First-principles data

Q: What does LDA give for β-InSe (P63/mmc)?
A: The calculated width of the largest electronic gap close to E<sub>F</sub> is 0.214 eV and the calculated highest occupied to lowest unoccupied eigenvalue gap is 0.214 eV.
Measurements on InSe (P63/mmc) find a band gap of 1.34 eV (as the energy of the lowest free exciton, at 17 K, by optical absorption, on a single crystal).

Task: estimate the PBEsol result for the v<sub>Co</sub><sup>0</sup> defect (site 1 of 3) in Co<sub>7</sub>V (No. 187) (V-rich environment, 24 atoms per supercell) (remark: doubtful).
Answer: E<sub>f</sub> 2.35 eV

Task: estimate the LDA result for the Cd<sub>Pb</sub><sup>0</sup> defect in CdPb<sub>2</sub>Se<sub>2</sub>Te (No. 164) (24-atom simulation cell, with respect to the elemental phases) (remark: doubtful: it includes the strain energy of another functional's geometry).
Answer: E<sub>f</sub> 0.50 eV

Task: estimate the HSE06 result for FeRu<sub>3</sub>Sc<sub>4</sub> (No. 139).
Answer: net magnetic moment μ 0.30 μB per atom

Task: estimate the LDA result for Co<sub>3</sub>GaZr<sub>8</sub> (No. 89).
Answer: calculated band gap 0.00 eV

Q: What does HSE06 give for CuNiZrSi<sub>2</sub> (No. 119)?
A: The calculated band gap is 0.00 eV.

Task: estimate the vdW-DF3-opt2 result for Pb substituting for Mg in Mg4As3 (I-43d) (1 in 16) (remark: doubtful: it includes the strain energy of another functional's geometry).
Answer: ΔE<sub>sub</sub> 1.36 eV

Q: What does r2SCAN+D3(BJ) give for HfTeHI (No. 160)?
A: The volume per atom is 22.6 Å^3/atom.

Task: estimate the HSE06 result for ordered EuMg<sub>0.5</sub>Zn<sub>0.5</sub>Al<sub>3</sub> (No. 21).
Answer: calculated band gap 0.00 eV

Task: estimate the PET-MAD-S 1.6 (machine-learned potential) result for Hf3SiN (Cmcm).
Answer: Hill-averaged shear modulus G<sub>H</sub> 109.5 GPa, VRH Young's modulus 266.7 GPa, Hill-averaged Poisson ratio 0.218, v<sub>L</sub> (polycrystal) 4.997 km s⁻¹, transverse wave speed c<sub>T</sub> in a polycrystalline solid 3.000 km s⁻¹ and Debye temperature Θ<sub>D</sub> from the average sound velocity 394.0 K

Q: What does PBEsol give for the Ga<sub>In</sub> defect (next to 8 In and 4 Sn) in Sn<sub>4</sub>In<sub>3</sub> (No. 139) (1 in every 15 substituted)?
A: The ΔE<sub>sub</sub> is 0.13 eV.

Q: What does PBEsol give for FeAsTe (001) (No. 14) (11.2 Å slab)?
A: The specific surface energy is 1.15 J/m².

Q: What does r2SCAN give for Cu substituting for Pd (site 2 of 3) in Ba2Pd4As3Bi (C222) (1 in 12)?
A: The a-axis length is 6.501 Å, the unit-cell parameter b is 6.482 Å, the c-axis length is 10.58 Å, the average of the 4 shortest interatomic distances from the doping site is 2.564 Å and the volumetric strain based on volume per atom is -0.333 %.

Task: estimate the PBEsol+D3 result for the As<sub>In</sub><sup>0</sup> defect (site 3 of 3) in ordered In<sub>0.875</sub>Al<sub>0.125</sub>As (No. 119) (32-atom simulation cell, with respect to the elemental phases) (remark: doubtful: it includes the strain energy of another functional's geometry).
Answer: E<sub>f</sub> 1.57 eV

Q: What does PBEsol give for the (001) facet of TlCO2H (Pnna, no. 52) (5.8 Å thick)?
A: The E<sub>vac</sub> − E<sub>VBM</sub> is 6.35 eV.

Q: What does PBEsol give for Pd4Ni5 (I4/mmm) (remark: without LO-TO splitting)?
A: The highest Γ-point phonon frequency is 261 cm⁻¹.